Computed values

Crystal  Symmetry  Theory  Result  measured
LaCuOTe  P4/nmm  r²SCAN  density 7.021 g/cm³; mean distance to the nearest neighbour 2.524 Å; lattice constant a 4.178 Å; lattice constant c 9.376 Å; mean distance from the Te site to its 4 nearest neighbours 2.647 Å  a = 4.178 Å (single crystal, 153 K, single-crystal X-ray diffraction)
GaIn2N3  Imm2  PBEsol  onset of strong absorption (10 per μm) 1.923 eV; reflectance at 589 nm 21.93 %; refractive index at 589 nm 2.646; extinction coefficient at 589 nm 0.513; refractive index at 193 nm 2.169; extinction coefficient at 193 nm 1.403  -